## Ba2TeO5 (space group C2/c, No. 15)
r2SCAN results
volume: 16.0 Å³/atom

## Zr2CaSrO6 (space group Pmc2_1, No. 26)
r2SCAN results
volume: 13.4 Å³/atom

## TiNa2O3 (space group C2/m, No. 12)
r2SCAN results
volume: 11.0 Å³/atom

## InZr2C MAX phase
PBEsol results
volume: 17.9 Å³/atom

## epsilon-HfH2 (space group I4/mmm)
rev-vdW-DF2 results
volume: 8.6 Å³/atom
expt.: volume = 8.77 Å³/atom (diffraction)

## AgCdI3 (space group Cc)
PBEsol results
volume: 37.2 Å³/atom

## Ga2GeSe2 (space group P3m1, No. 156)
optB86b-vdW results
volume: 24.8 Å³/atom

## LiAlBr4 (lithium aluminum tetrabromide) (space group Cmcm, No. 63)
LDA results
volume: 25.4 Å³/atom

## Cs2NaSbSe4 (space group I-42m)
r2SCAN+rVV10 results
volume: 34.5 Å³/atom

## YPd2B2C (yttrium palladium borocarbide) (space group I4/mmm, No. 139)
r2SCAN results
volume: 12.7 Å³/atom

## Na4Te3 (space group R-3m, No. 166)
r2SCAN+rVV10 results
volume: 32.0 Å³/atom

## BiBr2Cl (space group C2/m, No. 12)
r2SCAN+D4 results
volume: 35.1 Å³/atom